Computed values

Compound, Space group, Case, experiment, Functional, Cell volume per atom [Å^3/atom]
Y3RuNi2, P4/mmm, -, -, optB88-vdW, 19.3
YB, R-3m, -, -, HSE, 17.1
SrRu2GeP, I4mm, -, -, r²SCAN, 18.5
CaMgTl2BrCl5, P1, external pressure of 3 GPa, -, PET-MAD-S 1.6 (machine-learned potential), 25.4
L12 Ni3Sn, Pm-3m, (001)-plane biaxial strain: +3%, unstrained Ni3Sn (Pm-3m): volume 13.03 Å³/atom (diffraction), GGA-PBEsol, 12.8
Ba3SiO5 (tribarium silicate), I4/mcm, -, volume 16.62 Å³/atom (diffraction), r²SCAN+D3(BJ), 16.5
Ca2Rh3Zn, R-3m, -, -, r²SCAN, 17.6
HfTe, Pnma, -, -, optB88-vdW, 24.5
K3TeO3F3, R3, -, -, MS0, 17.5
GeSn6C, P3m1, (0001)-plane biaxial strain: +1.2%, -, HSE03, 29.1
ZrZn5, Cmmm, -, -, GGA-PBEsol, 15.3
TaVGe2Si2, C2/m, -, -, MACE-MPA-0 (machine-learned potential), 14.7
HfZr2SiO8, I-42m, external pressure of 5 GPa, -, r²SCAN, 10.5
LiMg2AlTe4, I-42m, external pressure of 1.5 GPa, -, r²SCAN, 30.8
Zr3Pd4P4, I-42m, -, -, GGA-PBEsol, 16.9
SrYCuSe3, Cmcm, -, -, r²SCAN+rVV10, 24.1